Calculated properties

crystal  symmetry  system  theory  remark  result  lab value
rhombohedral ordered Cd0.75Zn0.25Te  R3m  -  rMS-RPBEl  -  calculated smallest direct gap 0.865 eV  -
rhombohedral ordered Mg0.4Cd0.6S0.6Se0.4  R3m  biaxially strained by +3% in the (0001) plane  HSE06 hybrid DFT  -  calculated smallest direct gap 1.957 eV; energy relative to the unstrained cell 13.49 meV/atom; mean in-plane stress, positive in tension 2.733 GPa  -
trigonal La2CN2O2  P-3m1  -  DD-PBE0  -  calculated smallest direct gap 5.841 eV  -
CsCdInBr2Cl4  C2  -  HSE06 hybrid DFT  -  calculated smallest direct gap 4.543 eV  -
cubic NaCdCl3  Pm-3m  -  WC  -  calculated smallest direct gap 2.617 eV  -
rhombohedral YSc2AlN4  R-3m  biaxially strained by -1.6% in the (10-10) plane  WC  doubtful: the gap is so narrow that the bands may be crossed or inverted  calculated smallest direct gap 1.106 eV  -
KAsF6  R-3  on the lattice of KPF6  DD-r²SCANH+SOC  -  calculated smallest direct gap 12.62 eV  -
rhombohedral ordered Sc0.5Al0.5N  R3m  pressure: 3 GPa  HSE06 hybrid DFT  -  calculated smallest direct gap 4.397 eV  -
beta-silicon nitride  P63/m  sheared by +3.38% between the [0001] and [11-20] axes  HSE06 hybrid DFT  -  calculated smallest direct gap 6.028 eV; energy relative to the unstrained cell 4.017 meV/atom; shear stress 3.670 GPa  unstrained Si3N4 (cubic spinel, Fd-3m): band gap 4.8 eV (powder, soft X-ray absorption and emission spectroscopy)
tetragonal Mg2CuGaSe4  I-42m  -  HISS+SOC  -  calculated smallest direct gap 2.621 eV  -
monoclinic ordered InP0.6As0.2Sb0.2  Cm  -  HSE06 hybrid DFT  -  calculated smallest direct gap 0.593 eV  -
In2Al3As3P2  R3m  +0.5% biaxial strain in the (0001) plane  HSE06 hybrid DFT  -  calculated smallest direct gap 2.149 eV  -
monoclinic Na4AuHCl2  P2/m  -  LDA (VWN)  -  calculated smallest direct gap 2.114 eV  -
triclinic YSc5WO12  P1  biaxially strained by -2% in the (001) plane  HSE06 hybrid DFT  -  calculated smallest direct gap 4.757 eV  -
hexagonal Ge2Bi2Te5  P-3m1  -  HISS  -  calculated smallest direct gap 1.136 eV  -
CdHgC4N4Se3S  P1  -  r²SCANh  -  calculated smallest direct gap 3.482 eV  -
cubic TaIrSi  F-43m  -  r2SCAN meta-GGA  -  calculated smallest direct gap 1.757 eV  -
orthorhombic scandium aluminate  Pmn21  in the GaAlO3 lattice  HSE06 hybrid DFT  -  calculated smallest direct gap 5.069 eV  -
monoclinic CaLi2SiSTe3  Cm  -  HSE06 hybrid DFT  -  calculated smallest direct gap 1.792 eV; hole mass (harmonic mean over directions) 0.614 m_e; shear modulus (Hill average) 13.30 GPa; Young's modulus (Hill average) 34.44 GPa; Poisson's ratio (Hill average) 0.294; longitudinal speed of sound in a polycrystal 3.435 km/s  -
tetragonal InAl2P2As  I-4m2  in the InAl2P2Sb lattice  r2SCAN meta-GGA  -  calculated smallest direct gap 1.695 eV  -
PbZnTe2  P-4m2  on the lattice of HgZnTe2  HSE06 hybrid DFT  -  calculated smallest direct gap 1.165 eV  -
LaCu2InO4  P-3m1  +3% biaxial strain in the (0001) plane  OFR2  -  calculated smallest direct gap 0.451 eV  -
GeSi2  I41/amd  +0.8% biaxial strain in the (001) plane  r2SCAN meta-GGA  -  calculated smallest direct gap 0.553 eV  -
P2Te2SeS  P-1  -  HSE12  -  calculated smallest direct gap 1.371 eV  -
monoclinic Ag2Au2SnPbO4  C2  biaxially strained by -1% in the (001) plane  DD-r²SCANH  -  calculated smallest direct gap 1.931 eV  -
tetragonal RbCdAs  P4/nmm  in the KCdAs lattice  TPSSh  -  calculated smallest direct gap 1.168 eV  -
beta-Ga2O3  C2/m  +1% uniaxial strain along [010]  HSE06 hybrid DFT  -  calculated smallest direct gap 4.166 eV  unstrained Ga2O3 (β, C2/m): smallest direct gap 4.9 eV (ARPES)
triclinic AlBr2I  P-1  pressure: 6 GPa  DD-PBE0  -  calculated smallest direct gap 4.432 eV  -
MgCd2HgSe4  I-42m  -2.4% biaxial strain in the (001) plane  r2SCAN meta-GGA  -  calculated smallest direct gap 1.102 eV  -
Zn2Mg2SeTe3  R3m  -  optB86b-vdW  -  calculated smallest direct gap 1.443 eV  -
triclinic ordered CuIn0.5Al0.5SSe  P1  -  HISS  -  calculated smallest direct gap 2.391 eV; hole mass (harmonic mean over directions) 0.516 m_e; shear modulus (Hill average) 30.48 GPa; Young's modulus (Hill average) 79.96 GPa; Poisson's ratio (Hill average) 0.312; longitudinal speed of sound in a polycrystal 4.839 km/s  -
CsBe4As3  P4/mmm  -  HSE06 hybrid DFT  -  calculated smallest direct gap 1.399 eV  -